Simulation summary

TiSiO4 (space group Cmmm) (+3% uniaxial strain along [001]) was studied in DFT (LDA), where its computed E_gap equals 1.0 eV.
Within DFT-PBE, rhombohedral Sc3In2N5 (space group R-3m, rhombohedral) (pressurized to 2 GPa) is found to have a computed E_gap of 1.2 eV.
Ru5GeSi2 (space group P2/m) (-2% biaxial strain in the (100) plane) was studied in DFT-PBE, where its computed E_gap equals 0.0 eV.
Within HSE06@PBE, GaAl3O6 (space group Cm) is found to have a computed E_gap of 5.4 eV. In experiments on GaAl3O6 (alloy, R-3c), the band gap is 7.88 eV (film, XPS energy-loss onset).
Within DFT (r2SCAN), a 2D sheet of GeSb2Te4 is found to have a computed E_gap of 0.9 eV.
Within DFT (r2SCAN), monoclinic CuSn3 (space group C2/m, monoclinic) (pressurized to 6 GPa) is found to have a computed E_gap of 0.0 eV.
Within DFT (r2SCAN), Ru4Ge3Si (space group R3) (-0.75% biaxial strain in the (0001) plane) is found to have a computed E_gap of 0.2 eV.
orthorhombic HLuO2 (space group Pmn21, orthorhombic) was studied in optB86b-vdW, where its computed E_gap equals 4.4 eV.
Within LAK, SrSnO3 (space group R-3) is found to have a computed E_gap of 3.6 eV. In experiments on SrSnO3 (orthorhombic perovskite, Pnma), the band gap is 4.27 eV (indirect).
monoclinic B3N2As (space group C2/m, monoclinic) (constrained to the B3N2P lattice) was studied in rev-vdW-DF2, where its computed E_gap equals 0.0 eV.
Within WC, GeScBiTe4 (space group I-4m2) (+3% uniaxial strain along [001]) is found to have a computed E_gap of 0.0 eV.
B1 BaS (-2% [001] uniaxial strain) was studied in hybrid DFT (HSE06), where its computed E_gap equals 3.1 eV. In the lab, unstrained BaS (NaCl structure, Fm-3m) shows a band gap of 3.81 eV (2 K, indirect, X-Gamma).
trigonal TiPtSe4 (space group P-3m1, trigonal) ((0001)-plane biaxial strain: +2%, cell clamped out of plane) was studied in DFT (LDA), where its computed E_gap equals 0.0 eV.
hexagonal MoSeTe (space group P-6m2, hexagonal) (shear strain of +5.4% between the [11-20] and [1-100] directions) was studied in rev-vdW-DF2 (remark: doubtful: the gap is so narrow that the bands may be crossed or inverted), where its computed E_gap equals 0.1 eV.
Within DFT-PBE, orthorhombic Si2GeO6 (space group C222, orthorhombic) (pressurized to 5 GPa) is found to have a computed E_gap of 4.7 eV.
Within GLLB-SC, trigonal GeSi3 (space group P3m1, trigonal) ((0001)-plane biaxial strain: +2.4%, cell clamped out of plane) is found to have a computed E_gap of 0.7 eV.
Within GW (G0W0 from PBEsol), orthorhombic Ga4P3As (space group Amm2, orthorhombic) is found to have a computed E_gap of 1.8 eV. Experiment gives GaP0.75As0.25 (alloy, F-43m) a band gap of 2.12 eV (300 K, indirect, single-crystal epitaxial film, optical measurement).
Within DFT (LDA), ScInGa2O6 (space group P-3m1) (+2% biaxial strain in the (0001) plane) is found to have a computed E_gap of 1.9 eV.
Within DFT (LDA), trigonal In2NSb (space group P3m1, trigonal) is found to have a computed E_gap of 0.0 eV.
Within DFT (LDA), rhombohedral Li2TaSbO6 (space group R3, rhombohedral) is found to have a computed E_gap of 3.2 eV.
rhombohedral Sc8AlInN10 (space group R-3m, rhombohedral) (pressurized to 3 GPa) was studied in DFT-PBE, where its computed E_gap equals 0.3 eV.
monoclinic Cd3AlGaSnO8 (space group Cm, monoclinic) (-2% (010) biaxial strain) was studied in HSE06@PBE, where its computed E_gap equals 2.2 eV.
IrAl2 (space group Fm-3m) was studied in DFT-PBEsol, where its computed E_gap equals 0.0 eV.
monoclinic WAl4 (space group Cm, monoclinic) (-0.5% [001] uniaxial strain) was studied in DFT-PBE, where its computed E_gap equals 0.0 eV.
CsKO (space group F-43m) (+1.6% biaxial strain in the (111) plane, other dimensions held) was studied in PBE0, where its computed E_gap equals 3.7 eV.
Within HSE06@PBE, α-cristobalite-type CO2 (pressurized to 9 GPa) is found to have a computed E_gap of 9.1 eV.
monoclinic Nb5VN3 (space group Cm, monoclinic) (+1.5% (001) biaxial strain) was studied in RPBE, where its computed E_gap equals 0.0 eV.
tetragonal SrSe2 (space group I4/mmm, tetragonal) was studied in DFT-PBEsol, where its computed E_gap equals 0.5 eV.
Within PBEsol+U, KRbMn2O3 (space group R-3m) (at 3 GPa) is found to have a computed E_gap of 0.0 eV.
hexagonal CdAl2SnO6 (space group P-6m2, hexagonal) was studied in hybrid DFT (HSE06), where its computed E_gap equals 0.0 eV.
α-quartz SiO2 (space group P3221) was studied in GW (G0W0 from PBE), where its computed E_gap equals 8.8 eV. In the lab, it shows a band gap of 9.0 eV (quartz, approximate).
Within GLLB-SC, Ga4SeS3 (space group P3m1) (+2.4% uniaxial strain along [1-100]) is found to have a computed E_gap of 2.0 eV.